First-principles data

PBEsol predicts that the tetragonal Zr2Ge (0 0 1) surface (space group I4/mcm) has a work function of 4.28 eV.
r2SCAN predicts that the monoclinic Hf2Se3 (0 1 0) surface (space group Cc) has a work function of 4.30 eV.
r2SCAN predicts that the antiperovskite Y3InC (1 1 0) surface has a work function of 2.27 eV.
r²SCAN+rVV10 predicts that the cubic La3GaO (2 1 0) surface (space group Pm-3m) has a work function of 2.79 eV.
r2SCAN gives the wolfram (2 1 1) surface a work function of 4.35 eV. When the (211) surface of W (Im-3m) is measured, the work function is 4.76 eV ((211) face).
r2SCAN gives the (112) surface of CaIrSn2 (space group Cmcm) a work function of 3.93 eV.
r2SCAN predicts that the (10-14) surface of Mg2BiN (space group R-3m) has a work function of 3.85 eV.
r2SCAN predicts that the tetragonal TiMo7 (1 1 3) surface (space group P4/mmm) has a work function of 4.23 eV.
r2SCAN gives the monoclinic Nb2VC2 (2 0 -1) surface (space group C2/m) a work function of 3.90 eV.
r2SCAN gives the monoclinic Fe13Ge2 (3 1 -3) surface (space group C2/m) a work function of 4.69 eV.
PBEsol predicts that the orthorhombic YGe3 (1 5 0) surface (space group Cmcm) has a work function of 3.84 eV.
r2SCAN gives the rhombohedral Fe7Pt6 (10-14) surface (space group R-3m) a work function of 4.44 eV.
r2SCAN gives the monoclinic NiPdSi2 (0 0 1) surface (space group P21/m) (non-spin-polarized) a work function of 4.59 eV.
r2SCAN gives the tetragonal IrCu2Ga7 (1 1 1) surface (space group P4/mnc) a work function of 4.26 eV.
PBEsol predicts that the (001) surface of LaNb2Ge2 (space group I4/mmm) has a work function of 2.65 eV.
r2SCAN gives the rhombohedral Zr2Ta2C3 (10-17) surface (space group R-3m) a work function of 3.98 eV.